Simulation summary

[PBEsol+D3] CdHgPCl (space group Pmm2): effective mass of electrons = 0.17 m0
[DFT-PBEsol] TaIrCo2 (space group P4/mmm): orientation-averaged ρλ product = 9.883 10⁻¹⁶ Ω m², ρλ perpendicular to the c-axis = 10.81 10⁻¹⁶ Ω m², ρλ along the c-axis = 8.434 10⁻¹⁶ Ω m², Poisson's ratio (Hill) = 0.267, speed of sound (longitudinal, polycrystalline) = 5.685 km s⁻¹, polycrystalline shear wave velocity = 3.207 km s⁻¹
[PBE+D3(BJ)] Ga8Te2Se5S (space group P3m1): mean atomic volume = 26 Å^3/atom
[DFT-PBEsol] SrZnVO4 (space group I4mm) (remark: doubtful: it includes the strain energy of another functional's geometry): formation energy = -2.2 eV per atom
[PET-OMat-S+D3(BJ) (machine-learned potential)] Bi2Te2Se (space group R3m), -1.6% uniaxial strain along [1-100]: energy difference ΔE with respect to the unstrained lattice = 0.911 meV atom⁻¹, tension-positive uniaxial stress = -0.552 GPa
[DFT-r2SCAN] HfWC2 (space group R-3m), +2.4% (11-20) biaxial strain, out-of-plane dimension fixed: mean NN distance = 2.249 angstrom, smallest first-neighbour distance of tungsten = 2.229 angstrom, longest W–neighbour distance in the first coordination sphere = 2.259 angstrom
[PET-OMat-S (machine-learned potential)] wurtzite InP (space group P63mc), +1.5% uniaxial strain along [0001]: mean atomic volume = 27 Å^3/atom [experimental value: unstrained InP (F-43m): volume 25.27 Å³/atom (diffraction)]
[PET-MAD-S 1.6 (machine-learned potential)] Nb3CN2 (space group P-3m1), under biaxial strain of -2.4% in the (0001) plane: mean atomic volume = 11 Å^3/atom
[DFT-PBE] Mn3InN (space group Pm-3m): formation energy = -0.1 eV per atom
[PBE0@PBE] Cd5SnS2Se4 (space group P3m1): theoretical minimum direct energy gap = 2.210 eV
[DFT-r2SCAN] ordered Al0.75Ga0.25P0.25As0.75 (space group Pmm2): theoretical bandgap = 1.7 eV
[DFT-PBE] HfGePbO6 (space group P2): theoretical bandgap = 2.0 eV
[optB88-vdW] CoCrS2I2, 2D sheet (remark: doubtful): E_vac − E_F = 5.4 eV
[DFT-PBEsol] HfSi2Ge3 (space group I-4m2): theoretical bandgap = 0.0 eV
[DFT-HSE06] CrTaSe4 (space group Cmmm): theoretical bandgap = 0.0 eV
[DFT (LDA)] PdCoSi4 (space group P4/mmm), +2.25% biaxial strain in the (001) plane, other dimensions held: D(E) averaged from about 0.2 eV below to about 0.2 eV above E_F = 0.238 states/eV per atom
[GW (G0W0 from PBE)] InZnSiN3 (space group Cc), under biaxial strain of -1.2% in the (001) plane: theoretical minimum direct energy gap = 3.031 eV
[RPBE] CoNiCu2 (space group P4mm): magnetic moment = 0.5 μ_B/atom
[DFT-PBEsol] ordered ScTa0.5Nb0.5O4 (space group P2), uniaxial [100] strain of -2.4%: longest Ta–neighbour distance in the first coordination sphere = 2.124 angstrom, mean transverse normal strain = 1.002 %
[DFT-HSE06] GeSe, 2D sheet: theoretical bandgap = 3.0 eV
[AM05] Pd4SiGe3 (space group R3) (remark: doubtful: it includes the strain energy of another functional's geometry): formation energy = -0.4 eV per atom
[DFT-PBEsol] HfCo6Ge6 (space group P6/mmm), -2.4% biaxial strain in the (0001) plane: a-axis lattice constant = 4.860 angstrom, lattice parameter c = 7.783 angstrom, theoretical density = 10.10 g cm⁻³, mean NN distance = 2.430 angstrom, smallest first-neighbour distance of hafnium = 2.643 angstrom, longest Hf–neighbour distance in the first coordination sphere = 3.108 angstrom
[DFT-PBEsol] ordered Sn0.75Ge0.25S (space group Cm) (remark: doubtful: it includes the strain energy of another functional's geometry): formation energy = -0.4 eV per atom
[DFT-r2SCAN] ordered Ge0.5SiSn0.5C (space group Imm2), uniaxial [010] strain of -0.5%: theoretical bandgap = 0.0 eV